{"compound": "Fe2Pt3Ni3", "space_group": "P-4m2", "method": "EAM (force field)", "elastic stiffness c44 [GPa]": 85.82, "Poisson's ratio νH in the Hill approximation": 0.375, "longitudinal wave velocity of the polycrystalline aggregate [km s⁻¹]": 4.226, "transverse wave speed cT in a polycrystalline solid [km s⁻¹]": 1.888, "elastic-constant Debye temperature TD [K]": 275.6}
{"compound": "D03 Fe3Ge", "method": "PBEsol", "⟨vF⟩ [10⁵ m/s]": 2.771, "spin polarisation of the electronic states near the Fermi level [%]": -17.54, "largest atomic spin magnetic moment [μB]": 2.526, "expt.": "Fe3Ge (Pm-3m): ordered moment 2.2 μB (for Fe, magnetization and Mossbauer spectroscopy)"}
{"compound": "GeBiInSe4", "system": "two-dimensional crystal", "method": "r²SCAN", "remark": "doubtful", "EA [eV]": 5.3}
{"compound": "HgZrNSb", "space_group": "P3m1", "method": "MS2", "remark": "doubtful", "near-Fermi-level density of states (DOS, window half-width ≈ 0.2 eV) [states/eV per atom]": 0.166}
{"compound": "Mg6Zn2GaN", "space_group": "P4/mmm", "method": "PET-OMat-S (machine-learned potential)", "V/N [Å^3/atom]": 21}
{"compound": "Al2NP", "space_group": "R3m", "method": "BLYP", "enthalpy of formation [eV per atom]": -0.9}
{"compound": "In4GaSb5", "space_group": "R3m", "system": "at 1.5 GPa", "method": "PBE", "ΔV/V [%]": -3.568}
{"compound": "sodium lanthanum titanate", "space_group": "P4/mmm", "system": "at 12 GPa", "method": "revPBE+U", "Hill-averaged shear modulus GH [GPa]": 103.8, "VRH Young's modulus [GPa]": 268.7, "elastic stiffness c11 [GPa]": 387.6, "elastic stiffness c12 [GPa]": 113.9, "elastic stiffness c13 [GPa]": 145.4}
{"compound": "InB3N2P2", "space_group": "Pmm2", "method": "PBE+D3(BJ)", "enthalpy of formation [eV per atom]": 0.2}
{"compound": "copper manganese tin sulfide", "space_group": "I-42m", "system": "on the lattice of Cu2MnSnSe4", "method": "optB86b-vdW", "remark": "doubtful", "near-Fermi-level density of states (DOS, window half-width ≈ 0.2 eV) [states/eV per atom]": 0.117, "spin polarisation of the electronic states near the Fermi level [%]": 20.92}
{"compound": "rubidium niobate", "space_group": "Amm2", "system": "on the lattice of KNbO3", "method": "PBEsol", "mean nearest-neighbor separation [Å]": 2.084, "average nearest-neighbor distance at the 12-coordinate Rb site [Å]": 2.831}
{"compound": "MgMn", "space_group": "Pm-3m", "method": "r²SCAN", "V/N [Å^3/atom]": 18}
{"compound": "MnGeTe2", "space_group": "Pmmm", "method": "HSE06", "net magnetization [μB per atom]": 0.0}
{"compound": "iron palladium", "space_group": "R-3m", "method": "PBEsol", "net magnetization [μB per atom]": 1.6, "expt.": "FePd (disordered fcc, Fm-3m): saturation moment per atom 1.5 μB (298 K, atomically disordered)"}
{"compound": "Li2Ti3VO8", "space_group": "P6_3mc", "method": "PBE+U", "V/N [Å^3/atom]": 11}
{"compound": "NiAg", "space_group": "R-3m", "system": "+1% biaxial strain in the (11-20) plane", "method": "PBE", "out-of-plane strain ε⊥ for the (11-20) orientation [%]": -0.792}